DFT results

hexagonal LaCaNi4In2 (P-6m2)
functional: PET-OMat-S (machine-learned potential)
modulus of rigidity (Hill average): 27.08 GPa
aggregate Young's modulus Y (VRH): 70.81 GPa
elastic stiffness c11: 132.8 GPa
elastic stiffness c12: 75.03 GPa
elastic stiffness c13: 27.52 GPa
elastic stiffness c33: 72.73 GPa

orthorhombic CaAgZn2Al (Imm2)
functional: MACE-MPA-0 (machine-learned potential)
remark: without LO-TO splitting
highest Γ-point phonon frequency: 212 cm-1

monoclinic CoTe5 (P2/m)
functional: PBEsol
cell volume per atom: 27.3 Å3/atom

CdZn4S3Te2 (R3m), +1.5% biaxial strain in the (11-20) plane, other dimensions held
functional: PBEsol
remark: without LO-TO splitting
highest Γ-point phonon frequency: 316 cm-1

tetragonal TiNbCuAl5 (P4/mmm)
functional: HISS
average DOS within approximately ±0.2 eV of the Fermi level: 0.444 states/eV per atom

cubic Mg4SeO3 (Pm-3m)
functional: mTASK
hole conductivity effective mass (directional harmonic mean): 0.765 m_e

monoclinic ZrTi2TaN4 (P2/m)
functional: r2SCAN+rVV10
remark: doubtful: it includes the strain energy of another functional's geometry
E_f: -1.78 eV atom⁻¹

orthorhombic Hf2ZrGa3 (Cmmm), +0.75% isotropic strain within the (001) plane
functional: MACE-MPA-0 (machine-learned potential)
strain energy Es: 0.955 meV/atom
avg. in-plane stress (+ = tension): 1.087 GPa

tetragonal AuGaS2 (P42/m)
functional: PBEsol
E_f: -0.40 eV atom⁻¹

tetragonal zinc tin diarsenide (ZnSnAs2) (P-4m2)
functional: LDA
cell volume per atom: 24.3 Å3/atom
experiment: ZnSnAs2 (I-42d): volume = 25.04 Å³/atom (diffraction)

triclinic In2AlGa3Sb6 (P1)
functional: PBEsol
incompressibility: 48 GPa

hexagonal magnesium carbodiimide (MgCN2) (P63/mmc), +2.25% [1-100]/[0001] shear strain
functional: HISS
calculated Eg (direct): 6.086 eV